Calculated properties

GGA-PBEsol predicts that PbSrTi2O6 (space group Fm-3m) (remark: doubtful) has a CBM effective mass of 0.59 m_e.
SCAN predicts that ordered Sc0.2Ga0.4Al0.4N (space group R3m) (P = 2.5 GPa) has a CBM effective mass of 0.25 m_e.
GGA-PBEsol predicts that ZrWO5 (space group Pmn21) ((010) in-plane biaxial strain of +3.6%, no out-of-plane cell relaxation) has a CBM effective mass of 0.64 m_e.
GGA-PBE gives Na3BiSbCl9 (space group P3m1) a CBM effective mass of 0.89 m_e.
GGA-PBE predicts that Cd3ZnSe2Te2 (space group Cm) (-2% uniaxial strain along [001]) has a CBM effective mass of 0.05 m_e.
GGA-PBEsol predicts that ordered CdS0.6Se0.4 (space group R3m) has a CBM effective mass of 0.08 m_e.
PBE+D3(BJ) gives SrZrO2I2 (space group P4mm) a CBM effective mass of 0.72 m_e.
GLLB-SC gives ordered PbS0.5Te0.5 (space group Pmm2) ((100) in-plane biaxial strain of +3%, no out-of-plane cell relaxation) a CBM effective mass of 0.21 m_e.
r²SCAN gives ordered Sc0.25Al0.75N (space group P3m1) a CBM effective mass of 0.93 m_e.
r²SCAN+rVV10 predicts that orthorhombic lithium indium diselenide (-2% (010) biaxial strain) has a CBM effective mass of 0.25 m_e.
LDA gives K2RbBiCl6 (space group Fm-3m) (P = 4.5 GPa) a CBM effective mass of 0.51 m_e.
optB88-vdW predicts that ordered Ge0.4Si0.6 (space group R-3m) has a CBM effective mass of 0.27 m_e.
GGA-PBEsol gives Li2VNbO6 (space group R-3) (remark: doubtful) a CBM effective mass of 0.53 m_e.
GGA-PBEsol predicts that Ga4B3P7 (space group Cm) has a CBM effective mass of 0.33 m_e.
LDA predicts that Ga3AlN4 (space group C2/m) (remark: doubtful) has a CBM effective mass of 0.28 m_e.
GGA-PBE predicts that alpha-gallium oxide (space group R-3c) (-1% (0001) biaxial strain) has a CBM effective mass of 0.22 m_e. Experimentally, Ga2O3 (alpha (corundum, rhombohedral), R-3c) has an electron mass of 0.316 m_e (film, along c, infrared ellipsometry).
rSCAN gives ordered AlP0.75As0.25 (space group Amm2) a CBM effective mass of 0.31 m_e.
LDA gives Y3BiO4Se2 (space group Amm2) ((010) in-plane biaxial strain of +1%, no out-of-plane cell relaxation) (remark: doubtful) a CBM effective mass of 0.98 m_e.
PBEsol+D3 predicts that CSiO4 (space group I41md) ([110] axis strained uniaxially by -1.2%) has a CBM effective mass of 0.51 m_e.
GGA-PBE gives an ultrathin sheet of ordered Hf0.5Zr0.25Ti0.25S2 a CBM effective mass of 0.56 m_e.
vdW-DF-C09 predicts that Mo4SeTe7 (space group Pm) (remark: doubtful) has a CBM effective mass of 0.55 m_e.
LDA predicts that SiO2 (space group P6222) (+1% biaxial strain in the (11-20) plane) has a CBM effective mass of 0.53 m_e. When SiO2 (amorphous) is measured, the electron mass is 0.5 m_e (film, tunnelling effective mass, thermally grown thin oxide, Fowler-Nordheim tunnelling).
r²SCAN gives CsLuHf2O6 (space group Amm2) (P = 1.5 GPa) (remark: doubtful) a CBM effective mass of 1.07 m_e.
optB88-vdW gives Sc4In3N7 (space group C2/m) (+2% uniaxial strain along [010]) a CBM effective mass of 0.91 m_e.
r²SCAN gives KLaHfTiO6 (space group F-43m) (P = 4 GPa) (remark: doubtful) a CBM effective mass of 0.65 m_e.
GGA-PBE predicts that NaO (sodium peroxide) (space group Immm) has a CBM effective mass of 0.77 m_e.
GGA-PBE gives ordered YSc0.5In0.5N2 (space group R3m) (-4.5% (0001) biaxial strain) a CBM effective mass of 0.34 m_e.
r²SCAN predicts that ScPb2TaO6 (space group Pmm2) ([001] axis strained uniaxially by +2%) has a CBM effective mass of 0.36 m_e.
GGA-PBE predicts that La2YAl3O9 (space group P-3m1) (+0.8% uniaxial strain along [11-20]) has a CBM effective mass of 0.55 m_e.
LDA predicts that BiSbSTe2 (space group R3m) (-2.4% (0001) biaxial strain) has a CBM effective mass of 0.13 m_e.
GLLB-SC gives Zn3S2Se (space group P3m1) (+3% (0001) biaxial strain) a CBM effective mass of 0.17 m_e.
r²SCAN predicts that AgZn2GaS4 (space group Pmn21) has a CBM effective mass of 0.19 m_e.